Calculations on B19 MoPt (+1.5% biaxial strain parallel to (001)) with r2SCAN meta-GGA yield a lattice constant a of 4.543 Å, a lattice constant b of 2.770 Å, a lattice constant c of 4.904 Å, a density of 15.66 g/cm³, a mean distance to the nearest neighbour of 2.770 Å and a shortest distance from Pt to its first shell of neighbours of 2.770 Å. Experiment gives MoPt (Pmma) a = 4.475, b = 2.729, c = 4.914 Å (on the paper's own axes). Experiment gives unstrained MoPt (phase not stated) a density of 15.7 g/cm³ (approximate).

Calculations on NiSbSn (space group R-3m) (-1% biaxial strain parallel to (0001)) with r2SCAN meta-GGA yield a lattice constant a of 4.477 Å, a lattice constant c of 21.57 Å, a density of 7.962 g/cm³, a mean distance to the nearest neighbour of 2.692 Å, a shortest distance from Sn to its first shell of neighbours of 2.680 Å and a longest distance from Sn to its first shell of neighbours of 3.128 Å.

Calculations on As4Sc5Se (space group Immm) with r2SCAN meta-GGA yield a lattice constant a of 3.876 Å, a lattice constant b of 5.473 Å, a lattice constant c of 19.39 Å, a density of 4.873 g/cm³ and a mean distance to the nearest neighbour of 2.711 Å.

Calculations on NbS7SeW3 (space group P3m1) with r2SCAN+D3(BJ) yield a lattice constant a of 3.224 Å, a lattice constant c of 24.72 Å, a density of 7.073 g/cm³, a mean distance to the nearest neighbour of 2.431 Å, a shortest distance from S to its first shell of neighbours of 2.406 Å and a longest distance from S to its first shell of neighbours of 2.446 Å.

Calculations on mu-Co6Nb7 (external pressure of 8 GPa) with r2SCAN meta-GGA yield a lattice constant a of 4.896 Å, a lattice constant c of 25.57 Å, a density of 9.419 g/cm³, a mean distance to the nearest neighbour of 2.499 Å, a shortest distance from Nb to its first shell of neighbours of 2.472 Å and a longest distance from Nb to its first shell of neighbours of 3.108 Å.

Calculations on cyclododecasulfur (S) with r2SCAN+D3(BJ) yield a lattice constant a of 4.627 Å, a lattice constant b of 9.112 Å, a lattice constant c of 14.54 Å, a density of 2.085 g/cm³, a mean distance to the nearest neighbour of 2.049 Å and a shortest distance from S to its first shell of neighbours of 2.048 Å. As measured, S (Pnnm) has a = 4.725, b = 9.104, c = 14.532 Å (diffraction, on the paper's own axes) and a density of 2.036 g/cm³ (S12 (orthorhombic)).

Calculations on monoclinic double perovskite NbO6Sr2Y (external pressure of 8 GPa) with r2SCAN meta-GGA yield a lattice constant a of 5.722 Å, a lattice constant b of 5.793 Å, a lattice constant c of 9.916 Å, a density of 5.593 g/cm³, a mean distance to the nearest neighbour of 2.098 Å and a mean distance from the Nb site to its 6 nearest neighbours of 1.980 Å.

Calculations on ordered Cu2Zn0.5Hg0.5GeSSe3 (space group Cm) (-1.5% biaxial strain parallel to (001)) with r2SCAN meta-GGA yield a lattice constant a of 10.85 Å, a lattice constant b of 7.825 Å, a lattice constant c of 8.020 Å, a density of 5.870 g/cm³, a mean distance to the nearest neighbour of 2.332 Å and a shortest distance from Zn to its first shell of neighbours of 2.399 Å.

Calculations on Ag2Al2GeO6 (space group C2/m) with DFT (PBEsol) yield a lattice constant a of 4.954 Å, a lattice constant b of 8.531 Å, a lattice constant c of 6.202 Å, a density of 5.902 g/cm³, a mean distance to the nearest neighbour of 2.005 Å and a β of the conventional cell of 109.8 °.

Calculations on ordered Ga0.4Al0.3In0.3P0.4Sb0.6 (space group Cm) (external pressure of 3 GPa) with HSE06 hybrid DFT yield a lattice constant a of 34.29 Å, a lattice constant b of 4.170 Å, a lattice constant c of 7.215 Å, a density of 5.031 g/cm³, a mean distance to the nearest neighbour of 2.471 Å and a shortest distance from Ga to its first shell of neighbours of 2.339 Å.

Calculations on C4N5S3 (space group P-1) (at 4.5 GPa) with r2SCAN+D3(BJ) yield a lattice constant a of 3.906 Å, a lattice constant b of 8.042 Å, a lattice constant c of 9.441 Å, a density of 2.563 g/cm³, a mean distance to the nearest neighbour of 1.424 Å and a shortest distance from S to its first shell of neighbours of 1.613 Å. In the lab, C4N5S3 (P-1) shows a = 4.446, b = 8.407, c = 9.671 Å (single crystal, 293 K, single-crystal X-ray diffraction, on the paper's own axes).

Calculations on S3Sc2 (space group Fddd) (-1.2% biaxial strain parallel to (001)) with HSE06 hybrid DFT yield a lattice constant a of 7.328 Å, a lattice constant b of 10.29 Å, a lattice constant c of 22.23 Å, a density of 2.950 g/cm³, a mean distance to the nearest neighbour of 2.547 Å and a shortest distance from Sc to its first shell of neighbours of 2.539 Å. Measurements on unstrained S3Sc2 (orthorhombic, Fddd) find a density of 2.91 g/cm³ (298 K).

Calculations on C7H3F2N (space group P21/m) (at 3 GPa) with HSE06+D3 yield a lattice constant a of 3.502 Å, a lattice constant b of 7.271 Å, a lattice constant c of 10.12 Å, a density of 1.793 g/cm³, a mean distance to the nearest neighbour of 1.194 Å and a shortest distance from H to its first shell of neighbours of 1.076 Å.

With HSE06 hybrid DFT, we obtain for AsB7N3P3 (space group Imm2) (external pressure of 12 GPa) a lattice constant a of 2.909 Å, a lattice constant b of 2.916 Å, a lattice constant c of 28.86 Å, a density of 3.874 g/cm³, a mean distance to the nearest neighbour of 1.753 Å and a shortest distance from P to its first shell of neighbours of 1.845 Å.

Calculations on C4H12P10S8 (space group P-1) with rVV10 yield a lattice constant a of 5.927 Å, a lattice constant b of 8.507 Å, a lattice constant c of 11.83 Å, a density of 1.854 g/cm³, a mean distance to the nearest neighbour of 1.626 Å and a shortest distance from P to its first shell of neighbours of 1.411 Å.

Calculations on Al6N5As (space group R3) with HSE06 hybrid DFT yield a lattice constant a of 5.629 Å, a lattice constant c of 15.66 Å, a density of 3.557 g/cm³, a mean distance to the nearest neighbour of 1.943 Å, a shortest distance from As to its first shell of neighbours of 2.282 Å and a longest distance from As to its first shell of neighbours of 2.290 Å.

With r2SCAN meta-GGA, we obtain for Zr2NiS4 (space group Cm) (-4.5% uniaxial strain along [010]) a lattice constant a of 13.49 Å, a lattice constant b of 3.521 Å, a lattice constant c of 6.384 Å, a density of 4.643 g/cm³, a mean distance to the nearest neighbour of 2.351 Å and a shortest distance from Zr to its first shell of neighbours of 2.541 Å.

With r2SCAN meta-GGA, we obtain for MoP (space group P63/mmc) a lattice constant a of 3.230 Å, a lattice constant c of 6.399 Å, a density of 7.290 g/cm³, a mean distance to the nearest neighbour of 2.457 Å, a shortest distance from Mo to its first shell of neighbours of 2.457 Å and a longest distance from Mo to its first shell of neighbours of 2.457 Å. When MoP (P-6m2) is measured, the density is 7.34 g/cm³.

With r2SCAN meta-GGA, we obtain for AlC2TiW2 (space group P6_3/mmc) (+3% biaxial strain parallel to (0001)) a lattice constant a of 3.071 Å, a lattice constant c of 18.44 Å, a density of 10.29 g/cm³, a mean distance to the nearest neighbour of 2.252 Å, a shortest distance from Ti to its first shell of neighbours of 2.184 Å and a longest distance from Ti to its first shell of neighbours of 2.184 Å.

With r2SCAN meta-GGA, we obtain for BGa2Mn2Y2 (space group C2/m) (-1% biaxial strain parallel to (100)) a lattice constant a of 10.43 Å, a lattice constant b of 3.715 Å, a lattice constant c of 7.028 Å, a density of 6.323 g/cm³, a mean distance to the nearest neighbour of 2.279 Å and a shortest distance from Ga to its first shell of neighbours of 2.440 Å.

With HSE06 hybrid DFT, we obtain for Li2MnSe4Si (space group I-42m) (+1.5% biaxial strain parallel to (001)) a lattice constant a of 5.746 Å, a lattice constant c of 11.41 Å, a density of 3.638 g/cm³, a mean distance to the nearest neighbour of 2.386 Å, a shortest distance from Mn to its first shell of neighbours of 2.612 Å and a longest distance from Mn to its first shell of neighbours of 2.612 Å.

Calculations on AlB2 (space group P6/mmm) with DFT (PBEsol) yield a lattice constant a of 3.001 Å, a lattice constant c of 3.257 Å, a density of 3.177 g/cm³ and a mean distance to the nearest neighbour of 1.948 Å. In experiments on it, a = 3.009, c = 3.262 Å (AlB2 type) and the density is 3.16 g/cm³.

With r2SCAN meta-GGA, we obtain for As2La2Pt (space group P6_3/mmc) a lattice constant a of 4.375 Å, a lattice constant c of 15.33 Å, a density of 8.137 g/cm³ and a mean distance to the nearest neighbour of 2.874 Å.

With r2SCAN meta-GGA, we obtain for Bi2O6Zn (space group C2) a lattice constant a of 10.84 Å, a lattice constant b of 4.048 Å, a lattice constant c of 5.832 Å, a density of 8.222 g/cm³, a mean distance to the nearest neighbour of 2.002 Å and a β of the conventional cell of 113.9 °.

Calculations on Co4Fe3Ge (space group P4/mmm) with DFT (PBEsol) yield a lattice constant a of 3.968 Å, a lattice constant c of 5.646 Å, a density of 8.889 g/cm³ and a mean distance to the nearest neighbour of 2.432 Å.

With r2SCAN+D3(BJ), we obtain for C4H6I2N2Zn (space group Cmcm) (at 1 GPa) a lattice constant a of 8.380 Å, a lattice constant b of 10.71 Å, a lattice constant c of 10.35 Å, a density of 2.870 g/cm³, a mean distance to the nearest neighbour of 1.356 Å and a shortest distance from H to its first shell of neighbours of 1.086 Å. Experimentally, C4H6I2N2Zn (Cmcm) has a = 8.705, b = 11.391, c = 10.512 Å (220 K, diffraction, on the paper's own axes).

With HSE06 hybrid DFT, we obtain for normal spinel Al2MgO4 (uniaxially strained by +1.5% along [111]) a lattice constant a of 8.104 Å, a density of 3.552 g/cm³, a mean distance to the nearest neighbour of 1.923 Å, a shortest distance from Al to its first shell of neighbours of 1.915 Å, a longest distance from Al to its first shell of neighbours of 1.925 Å and a mean transverse strain of -0.288 %. As measured, unstrained Al2MgO4 (Fd-3m) has a density of 3.6 g/cm³. As measured, unstrained Al2MgO4 (spinel, Fd-3m) has a = 8.084 Å (sample treated at 2100 C).

Calculations on CuVO3 (space group Im-3) (+0.8% biaxial strain in the (111) plane) with r2SCAN meta-GGA yield a lattice constant a of 7.233 Å, a density of 5.706 g/cm³, a mean distance to the nearest neighbour of 1.942 Å, a shortest distance from Cu to its first shell of neighbours of 1.951 Å, a longest distance from Cu to its first shell of neighbours of 2.576 Å and a strain normal to the (111) plane of -0.788 %. Measurements on unstrained CuVO3 (Im-3) find a = 7.248 Å (polycrystal).

With r2SCAN meta-GGA, we obtain for ordered Hf0.5Ti0.5Rh3In2 (space group Amm2) (+2% biaxial strain parallel to (001)) a lattice constant a of 6.939 Å, a lattice constant b of 4.471 Å, a lattice constant c of 12.87 Å, a density of 10.84 g/cm³, a mean distance to the nearest neighbour of 2.706 Å and a shortest distance from Rh to its first shell of neighbours of 2.655 Å.

With DFT (PBEsol), we obtain for CuLuO2 (space group P6_3/mmc) a lattice constant a of 3.422 Å, a lattice constant c of 11.35 Å, a density of 7.808 g/cm³ and a mean distance to the nearest neighbour of 1.915 Å.

With r2SCAN meta-GGA, we obtain for TaMoCo3Cu (space group R3m) a lattice constant a of 4.718 Å, a lattice constant c of 11.97 Å, a density of 11.17 g/cm³ and a mean distance to the nearest neighbour of 2.505 Å.

Calculations on Co3Si (space group Cmcm) with DFT (PBEsol) yield a lattice constant a of 6.193 Å, a lattice constant b of 7.331 Å, a lattice constant c of 3.641 Å, a density of 8.232 g/cm³ and a mean distance to the nearest neighbour of 2.312 Å.